Formula  Symmetry  System  Functional  Remark  Result  experimental value
Mo2Nb3ZrN6  P3m1  -  PBEsol  -  density of states within about 0.4 eV of the Fermi level 0.374 states/eV per atom  -
Ag13Mg3  P4mm  -3% biaxial strain in the (001) plane  PBEsol  doubtful  density of states within about 0.4 eV of the Fermi level 0.250 states/eV per atom; energy relative to the unstrained cell 11.37 meV/atom  -
arsenopyrite-type cobalt diantimonide  -  -  PBEsol  -  density of states within about 0.4 eV of the Fermi level 0.307 states/eV per atom  -
PdMn  P4/mmm  -  LAK  doubtful: the run may have ended in a false, metastable or unconverged electronic or spin state  density of states within about 0.4 eV of the Fermi level 0.336 states/eV per atom; largest spin moment on one atom 4.054 μB  PdMn (CuAuI type, P4/mmm): ordered moment 4.4 μB (for Mn, 298 K, neutron diffraction)
Sn5Si7  Cm  -1% biaxial strain in the (001) plane  PBEsol  -  density of states within about 0.4 eV of the Fermi level 0.105 states/eV per atom; energy relative to the unstrained cell 2.119 meV/atom; mean in-plane stress, positive in tension -1.274 GPa  -
TiWV2O8  Pm  on the lattice of Hf2WTiO8  PBEsol  -  density of states within about 0.4 eV of the Fermi level 0.426 states/eV per atom; spin polarisation near the Fermi level 71.85 %; largest spin moment on one atom 1.685 μB  -
MgCu6O4  P6_3mc  -  r2SCAN  doubtful  density of states within about 0.4 eV of the Fermi level 0.162 states/eV per atom  -
WNbSe4  C2/m  -  vdW-DF2  doubtful  density of states within about 0.4 eV of the Fermi level 0.469 states/eV per atom  -
MoW2Nb  P2/m  -  PBE  -  density of states within about 0.4 eV of the Fermi level 0.446 states/eV per atom  -
Li7Pb2  Cmmm  +1.5% uniaxial strain along [100]  revPBE  -  density of states within about 0.4 eV of the Fermi level 0.204 states/eV per atom  -
GeSi9C2  P3m1  -  optB86b-vdW  -  density of states within about 0.4 eV of the Fermi level 0.092 states/eV per atom  -
Ge4S6TeSe  Pm  on the lattice of Sn4S6TeSe  PBE+D3(BJ)  -  density of states within about 0.4 eV of the Fermi level 0.287 states/eV per atom  -
Hf3CN2  P2_1/m  -  SCAN  -  density of states within about 0.4 eV of the Fermi level 0.244 states/eV per atom  -
Ga5In5NiLa2  I-4m2  +0.8% biaxial strain in the (001) plane  PBE  -  density of states within about 0.4 eV of the Fermi level 0.385 states/eV per atom; energy relative to the unstrained cell 0.958 meV/atom; mean in-plane stress, positive in tension 0.768 GPa  -
Al9CuAgIr  P4mm  +2.25% biaxial strain in the (001) plane, other dimensions held  PBEsol  -  density of states within about 0.4 eV of the Fermi level 0.355 states/eV per atom; mean in-plane stress, positive in tension 5.173 GPa  -
orthorhombic LaTiO3  Pnma  -  LDA  -  density of states within about 0.4 eV of the Fermi level 0.411 states/eV per atom  -
Fe5Si3  P6_3/mcm  -1% biaxial strain in the (0001) plane  PBE  -  density of states within about 0.4 eV of the Fermi level 0.856 states/eV per atom; spin polarisation near the Fermi level -43.95 %; largest spin moment on one atom 1.816 μB; energy relative to the unstrained cell 2.597 meV/atom; mean in-plane stress, positive in tension -4.030 GPa  unstrained Fe5Si3 (D8_8 (Mn5Si3 type), P63/mcm): ordered moment 1.55 μB (for Fe, 0 K, 6g site)
WHfO4  Pc  -0.8% biaxial strain in the (010) plane  PBE  -  density of states within about 0.4 eV of the Fermi level 0.355 states/eV per atom; energy relative to the unstrained cell 1.688 meV/atom; mean in-plane stress, positive in tension -2.837 GPa  -
Ta3RuO8  Cm  at 6 GPa  LDA  -  density of states within about 0.4 eV of the Fermi level 0.132 states/eV per atom  -
Sn6Mn6Hf  P6/mmm  -  r2SCAN  -  density of states within about 0.4 eV of the Fermi level 0.672 states/eV per atom; spin polarisation near the Fermi level -38.45 %; largest spin moment on one atom 3.607 μB  ordered moment 2.18 μB (powder, for Mn, 2 K, neutron diffraction)
TaHfN2  Amm2  +1% uniaxial strain along [001]  PW91  -  density of states within about 0.4 eV of the Fermi level 0.315 states/eV per atom  -
SnMoS4  P21/m  -1.5% biaxial strain in the (001) plane  RPBE  -  density of states within about 0.4 eV of the Fermi level 0.232 states/eV per atom  -
Al3In2CuO8  Cm  -  PBE+U  -  density of states within about 0.4 eV of the Fermi level 0.053 states/eV per atom  -
W2Ta2Se7Te  Pm  -  PBE+D3(BJ)  -  density of states within about 0.4 eV of the Fermi level 0.459 states/eV per atom  -